Simulation summary

Fe2NiPd (P3m1), pressure: 10 GPa; PBEsol; volume strain ε_V -4.380 %
AuInSSe (R3m); PBEsol; theoretical density 8.638 g/cm^3; nearest-neighbor distance averaged over all atoms 2.699 Å; lattice constant a 3.881 Å; c 18.69 Å; average distance from the Au site to its 6 nearest neighbors 2.704 Å
MnPt4 (I4/mmm); PET-OMat-S (machine-learned potential); single-crystal elastic constant C44 79.98 GPa; Hill-averaged Poisson ratio 0.327; polycrystalline P-wave velocity 3.692 km s⁻¹; transverse wave speed c_T in a polycrystalline solid 1.873 km s⁻¹; θ_D^el 252.4 K
Ni2OTe (P3m1), lattice fixed to that of Mn2OTe; RPBE; magnetization M 0.40 μB per atom
ordered WS0.5Se1.5 (P3m1); PET-OMat-S (machine-learned potential) (remark: doubtful: it includes the strain energy of another functional's geometry); energy relative to the P-3m1 ordering with 20% unlike pairs 0.172 meV atom⁻¹
ordered AlAs0.25Sb0.75 (Amm2); PBEsol; atomic volume 27.5 A^3/atom
Ta2VP3 (P-6); PET-OMat-S (machine-learned potential); polycrystalline shear modulus in the Voigt-Reuss-Hill approximation 35.19 GPa; Hill Young's modulus E_H 97.52 GPa; single-crystal elastic constant C11 167.7 GPa; single-crystal elastic constant C12 139.8 GPa; single-crystal elastic constant C13 103.5 GPa; single-crystal elastic constant C33 257.5 GPa
AgMg (Pm-3m), lattice fixed to that of MgPd; PBE; density of states within about 0.2 eV of the Fermi energy 0.264 states/eV per atom; direction-averaged Drude plasma frequency 8.772 eV; (ρλ)_avg over directions 8.701 10⁻¹⁶ Ω m²
olivine-type lithium magnesium phosphate, lattice fixed to that of LiMnPO4; HSEsol; calculated E_g^dir 7.002 eV
B2 cobalt aluminide; r2SCAN; density of states within about 0.2 eV of the Fermi energy 0.357 states/eV per atom
Fe4Pt3Pd (Cmmm); RPBE; magnetization M 1.66 μB per atom
alpha-silicon nitride; HSE06@PBE; calculated bandgap energy 6.10 eV; vs experiment: optical gap = 5.6 eV (powder, diffuse reflectance edge)
GaIn3N6Sc2 (Cm); PBE (remark: doubtful); hole effective mass m_h* harmonically averaged over directions 0.514 m₀
BaI4Li2 (P-42m); LAK (remark: doubtful: it includes the strain energy of another functional's geometry); formation energy per atom -1.67 eV/atom
TiS2 (titanium disulfide) (P6_3/mmc), pressure: 4 GPa; PBE; calculated bandgap energy 0.00 eV; vs experiment: TiS2 (P-3m1): band gap = 0.3 eV (give or take 0.1, an indirect gap, at an unstated temperature, by angle-resolved photoemission, on a nearly stoichiometric sample)
CsPbI3 (cesium lead iodide) (Pm-3m); PET-OMat-S (machine-learned potential); atomic volume 52.3 A^3/atom; vs experiment: CsPbI3 (Pnma): volume = 44.51 Å³/atom (295 K, diffraction)
CHfN2Zr2 (C2); PBE; atomic volume 12.3 A^3/atom
aragonite-type lanthanum borate, pressure: 1.5 GPa; SevenNet-0 (machine-learned potential); lowest optical-branch frequency at the BZ center (negative for an imaginary mode) 86.69 cm-1
spinel germanium nitride; optB88-vdW; formation energy per atom 0.02 eV/atom; vs experiment: Ge3N4 (phase not stated): formation enthalpy = -15.1 kcal/mol (298 K)
In3GaTe2Se2, sheet, -1% uniaxial strain in its plane, at right angles to a shortest lattice vector; PBE+D3 (remark: doubtful); electron affinity χ 4.26 eV
ordered InAs0.75P0.25 (P-43m); HSE06; calculated bandgap energy 0.44 eV
In2GaAlO6 (P-6m2); PBEsol; bulk modulus 192 GPa
Ba2O6PbSn (Fm-3m); RPBE; atomic volume 16.4 A^3/atom
Al3AsGa3P5 (P3m1); GFN1-xTB (tight binding); atomic volume 22.0 A^3/atom